DFT results

| crystal | space group | case | functional | remark | result | experiment |
|---|---|---|---|---|---|---|
| BiCuOSe | No. 129 | on the r2SCAN structure | DD-r²SCANH | without spin–orbit coupling, which may invert its bands | theoretical energy gap 0.98 eV | band gap 0.82 eV (powder, infrared diffuse reflectance) |
| URu2Si2 | No. 139 | - | vdW-DF2 | the same as without the splitting, since it is a metal in vdW-DF2 | highest Γ-point phonon frequency including LO-TO splitting 364 cm^-1 | - |
| rock salt SrO | - | - | BEEF-vdW | - | compression modulus 81 GPa | bulk modulus 88 GPa (ultrasonic pulse-echo) |
| WOF4 | P-1 | - | optB86b-vdW | - | unit-cell edge length a 5.067 Å; length of lattice vector b 8.641 Å; cell parameter along the c axis 8.669 Å; unit-cell parameter α 112.50 degrees; β angle 93.76 degrees; unit-cell parameter γ 93.92 degrees | - |
| Y5Si3 | P63/mcm | - | r²SCAN+D4 | - | unit-cell edge length a 8.436 Å; cell parameter along the c axis 6.376 Å | a = 8.403, c = 6.303 Å (Mn5Si3 type) |
| Fe7C3 | No. 62 | - | revPBE | - | spin moment per Fe atom 1.93 Bohr magnetons | - |
| Heusler Pd2ZrAl | No. 225 | - | vdW-DF3-opt2 | - | unit-cell edge length a 6.419 Å | a = 6.39 Å (L2_1, polycrystal, powder XRD Rietveld) |
| rock salt RbCl | No. 225 | on the r2SCAN+rVV10 structure | LC-ωPBE | - | theoretical energy gap 11.72 eV | band gap 8.2 eV (rocksalt, 80 K, direct, Γ15(3/2)-Γ1 interband threshold, optical absorption) |
| LaFe4Sb12 | No. 204 | - | LDA | - | longitudinal sound velocity 4.79 km/s; transverse speed of sound 2.77 km/s; θD 327 K | longitudinal speed of sound 4.6 km/s (skutterudite, 298 K, 99% dense), transverse speed of sound 2.71 km/s (skutterudite, 298 K, 99% dense), Debye temperature 314 K (polycrystal, calorimetric, relaxation calorimetry) |
| NH4Cl | P-43m | - | PBE0 | - | second-order elastic constant C33 44.4 GPa; second-order elastic constant C44 10.0 GPa; second-order elastic constant C66 10.0 GPa | - |
| LaB6 | No. 221 | - | r²SCAN | - | unit-cell edge length a 4.152 Å | a = 4.157 Å (cubic hexaboride, 300 K, powder XRD) |
| CdCl2-type NiI2 | No. 166 | - | MS2 | - | spin moment per Ni atom 1.44 Bohr magnetons | ordered moment 1.6 μB (for Ni, at 4.2 K) |
| Ba2V2Te2O11 | No. 11 | - | LAK | - | E_form -2.40 eV/atom | - |
| Ni2ZrAl | Fm-3m | - | r²SCAN | - | magnetization M 0.00 Bohr magnetons per atom | - |
| Co2MnGe | Fm-3m | - | LDA | - | spin moment per Co atom 1.04 Bohr magnetons; spin moment per Mn atom 2.83 Bohr magnetons | ordered moment 0.93 μB (for Co, XMCD), ordered moment 3.61 μB (for Mn, spin moment, neutron scattering) |
| CoTiO3 | R-3 | - | RPBE | - | mean atomic volume 10.7 Å^3/atom | volume 10.27 Å³/atom (diffraction) |